DFT results

1. CuPt (Pm-3m, #221): PET-OMat-S (machine-learned potential) (remark: without LO-TO splitting) highest-frequency Γ mode without LO–TO splitting 202 cm^-1
2. rhombohedral MoB2, under 2.5 GPa pressure: PET-MAD-S 1.6 (machine-learned potential) mean atomic volume 9.0 Å3/atom; vs experiment: MoB2 (P6/mmm) at ambient pressure: volume 8.14 Å³/atom (diffraction)